GeSi$_2$ in P3m1, substitutional Al impurity at the Si site (next to 4 Si), 1 in 16
functional: DFT-r2SCAN
substitutional energy: 0.87 eV

CdI2-type HfS$_2$, 2D slab, 5 layers
functional: r2SCAN+rVV10
valence band maximum below the vacuum level: 6.55 eV

Fe4Ni in Fmmm, (010) surface, 7.8 Å film
functional: EAM (force field)
surface formation energy: 1.61 J m⁻²

2H-VS2 in P63/mmc, sheet, 2 layers
functional: LDA (VWN)
density of states within about 0.2 eV of the Fermi energy: 0.928 states/eV per atom
electron spin polarization in an energy window around E$_F$: -6.63 %
maximum local spin moment: 0.186 Bohr magnetons

SnNbBa$_2$O$_6$ in P4/mmm
functional: RPBE
remark: doubtful
density of states within about 0.4 eV of the Fermi energy: 0.198 states/eV per atom

WN in P6$_3$mc, (10$\bar{1}$0) face, 10.0 Å film
functional: RPBE
work function: 4.66 eV
measured: WN (phase not stated): work function = 5 eV

MgZnSe2 in P3m1, Cd substituting for Zn, 1 in 9
functional: HSE06@PBE
calculated maximum gap around the Fermi energy: 2.687 eV
calculated highest occupied to lowest unoccupied eigenvalue gap: 2.687 eV

Sn$_2$TiS$_3$Se$_3$ in P3m1, substitutional Bi impurity at the Sn site (next to 3 S and 3 Se), 25% Bi
functional: DFT-r2SCAN
density of states within about 0.4 eV of the Fermi energy: 0.182 states/eV per atom

orthorhombic Cu$_3$Ba$_2$YO$_7$
functional: DFT-PBE
cell length a: 3.837 angstrom
b-axis length: 3.923 angstrom
c: 11.81 angstrom
measured: a = 3.813, b = 3.881, c = 11.63 Å (diffraction, on the paper's own axes)

Al$_5$Co in P2/m, (001) face, 13.0 Å film
functional: DFT-r2SCAN
density of states within about 0.2 eV of the Fermi energy: 0.503 states/eV per atom

Bi$_2$MnTe$_4$ in R$\bar{3}$m, 2D slab, 1 layer
functional: DFT (LDA)
valence band maximum below the vacuum level: 4.86 eV

Zr$_2$LaKO$_6$ in P4/mmm
functional: DFT-PBE
mean atomic volume: 14.3 Å3/atom

GaInNAs in P3m1
functional: DFT-PBEsol
mean atomic volume: 18.9 Å3/atom

TlScS$_2$ in P6$_3$/mmc
functional: DFT-PBE
mean atomic volume: 23.5 Å3/atom

Mg2Cu2SnSb in Pmn21, (100) surface, 6.5 Å film
functional: DFT-PBEsol
surface formation energy: 1.00 J m⁻²

ScAlN2 in R-3m, (10-10) surface, 5.3 Å film
functional: DFT-HSE06
calculated electronic band gap: 1.18 eV

SiSn in P6$_3$mc, (11$\bar{2}$0) face, 8.5 Å film, hydrogen-capped
functional: HSE06@PBE
calculated lowest direct bandgap: 2.345 eV

α-PtO$_2$ in P$\bar{3}$m1, 2D slab, 1 layer
functional: r2SCAN+D3(BJ)
cleavage energy: 0.46 J m⁻²

Au3Cu3Sn5Bi in P3m1, Ag substituting for Au (site 2 of 3), 16.7% Ag
functional: DFT-PBEsol
density of states within about 0.4 eV of the Fermi energy: 0.367 states/eV per atom

WNbSi$_4$ in C2/m
functional: PET-OMAD-S (machine-learned potential)
mean atomic volume: 13.9 Å3/atom

Si$_3$CGe$_2$ in P3m1, (11$\bar{2}$0) face, 3.6 Å film
functional: DFT-PBEsol
mean nearest-neighbor separation: 2.084 angstrom
z$_{max}$ − z$_{min}$ of the slab's atomic positions: 2.806 angstrom
minimum distance between any two atoms: 1.806 angstrom

Cu$_2$SrO$_3$ in Cmmm, (100) face, 5.9 Å film
functional: DFT-r2SCAN
density of states within about 0.2 eV of the Fermi energy: 0.550 states/eV per atom

YAlO3 in R32
functional: HSE06@PBE
calculated electronic band gap: 5.90 eV

Ge$_4$BiSb$_3$Te$_{10}$ in Pm
functional: DFT-r2SCAN
remark: doubtful: the k-mesh, or the interpolation on it, may be too coarse
ρ: 6.076 g/cm^3
mean nearest-neighbor separation: 2.832 angstrom
cell length a: 9.703 angstrom
b-axis length: 5.997 angstrom
c: 10.06 angstrom
interaxial angle β in the conventional cell: 92.42 °